First-principles data

At the SOGGA11 level, La2NiSn [R3m] (remark: doubtful: the cell isn't fully relaxed) shows an average volume per atom of 24.7 Å³ per atom.

At the DFT (LDA) level, MgCaO₂ [R3̄m] (-1.6% (0001) biaxial strain) shows an average volume per atom of 10.9 Å³ per atom.

According to r²SCANh, Na₂AuCoO₄ [Pm] has an average volume per atom of 13.8 Å³ per atom.

According to hybrid DFT (HSE06), A15 Fe has an average volume per atom of 12.7 Å³ per atom. Experimentally, Fe (Im-3m) has a volume of 11.78 Å³/atom (diffraction).